Mn4CoB2Si (space group I4/mcm, No. 140) by PBE => average volume per atom 10.1 Å^3/atom
Sc4InGaN6 (space group C2/m), -3% biaxial strain in the (001) plane by PET-OMat-S+D3(BJ) (machine-learned potential) => average volume per atom 10.8 Å^3/atom
IrSn4 (space group Ccce, No. 68) by PBEsol => average volume per atom 22.8 Å^3/atom [observed: IrSn4 (I41/acd): volume = 22.66 Å³/atom (diffraction)]
WZr3SeTe7 (space group Pm) by r2SCAN+rVV10 => average volume per atom 29.4 Å^3/atom